Simulation summary

According to r2SCAN, triclinic BiTaO4 has an electronic permittivity by r2SCAN of 5.68. At the r2SCAN level, monoclinic lithium gallium chloride LiGaCl4 (No. 14) shows an electronic permittivity by r2SCAN of 2.66. At the r2SCAN level, monoclinic thallium bismuth oxide TlBiO2 (No. 15) shows an electronic permittivity by r2SCAN of 5.56. At the r2SCAN level, monoclinic Ca1 O3 Se1 (No. 14) shows an electronic permittivity by r2SCAN of 3.28. At the r2SCAN level, monoclinic barium gallium oxide BaGa4O7 (No. 15) shows an electronic permittivity by r2SCAN of 3.15. At the r2SCAN level, orthorhombic Ag2 Ge1 Te4 Tl2 (No. 42) shows an electronic permittivity by r2SCAN of 13.60. According to r2SCAN, orthorhombic P1 S1 Y1 (No. 62) has an electronic permittivity by r2SCAN of 10.72. At the r2SCAN level, Ti(CO3)2 (P21/c) shows an electronic permittivity by r2SCAN of 3.98. At the r2SCAN level, hexagonal sodium niobium sulfide NaNbS2 (No. 194) shows an electronic permittivity by r2SCAN of 10.59. According to r2SCAN, RbSbF5 (P1) has an electronic permittivity by r2SCAN of 2.15. Experiment gives ZnSiP2 (I-42d) an electronic permittivity of 9.26 (in the basal plane, 300 K, infrared reflectivity). According to r2SCAN, chalcopyrite ZnSiP2 has an electronic permittivity by r2SCAN of 9.47. According to r2SCAN, rhombohedral ordered PbTe0.5S0.5 (No. 166) has an electronic permittivity by r2SCAN of 18.32. According to r2SCAN, MgSc2Se4 spinel has an electronic permittivity by r2SCAN of 6.60. At the r2SCAN level, monoclinic F8 Ge3 (No. 14) shows an electronic permittivity by r2SCAN of 2.75. According to r2SCAN, LiGeSbTe3 (P3m1) has an electronic permittivity by r2SCAN of 24.27. As measured, GeO2 (P42/mnm) has an electronic permittivity of 4.4 (along c). According to r2SCAN, rutile GeO2 (No. 136) has an electronic permittivity by r2SCAN of 4.01. At the r2SCAN level, Ba2PI (R-3m) shows an electronic permittivity by r2SCAN of 5.20. At the r2SCAN level, tetragonal silver magnesium aluminum sulfide AgMg2AlS4 (No. 121) shows an electronic permittivity by r2SCAN of 4.44. At the r2SCAN level, monoclinic calcium tin oxide Ca2Sn3O8 (No. 12) shows an electronic permittivity by r2SCAN of 3.44. According to r2SCAN, monoclinic lithium strontium rhenium nitride LiSr2ReN4 (No. 11) has an electronic permittivity by r2SCAN of 4.87. At the r2SCAN level, Bi2Mg4O9 (P-3c1) shows an electronic permittivity by r2SCAN of 4.34. At the r2SCAN level, hexagonal calcium tin phosphide CaSn2P2 (No. 194) shows an electronic permittivity by r2SCAN of 9.10. At the r2SCAN level, epsilon-VO(PO4) (Cc) shows an electronic permittivity by r2SCAN of 4.26. According to r2SCAN, fergusonite TbTaO4 has an electronic permittivity by r2SCAN of 4.31. At the r2SCAN level, CuAu-I ordered In0.5Ga0.5As shows an electronic permittivity by r2SCAN of 12.61. According to r2SCAN, rhombohedral B2 Ca1 O6 Ti1 (No. 148) has an electronic permittivity by r2SCAN of 3.81. According to r2SCAN, Rb2AgAsS4 (P-1) has an electronic permittivity by r2SCAN of 4.10. According to r2SCAN, monoclinic Sb3 Se6 Y1 (No. 11) has an electronic permittivity by r2SCAN of 11.50. At the r2SCAN level, chalcopyrite AgInS2 (I-42d) shows an electronic permittivity by r2SCAN of 6.60. According to r2SCAN, monoclinic ordered AgAlTe0.5Se1.5 (No. 5) has an electronic permittivity by r2SCAN of 6.52. At the r2SCAN level, Cu2HgIn2S5 (C2221) shows an electronic permittivity by r2SCAN of 10.97. According to r2SCAN, orthorhombic B1 F7 Sn2 (No. 62) has an electronic permittivity by r2SCAN of 2.67.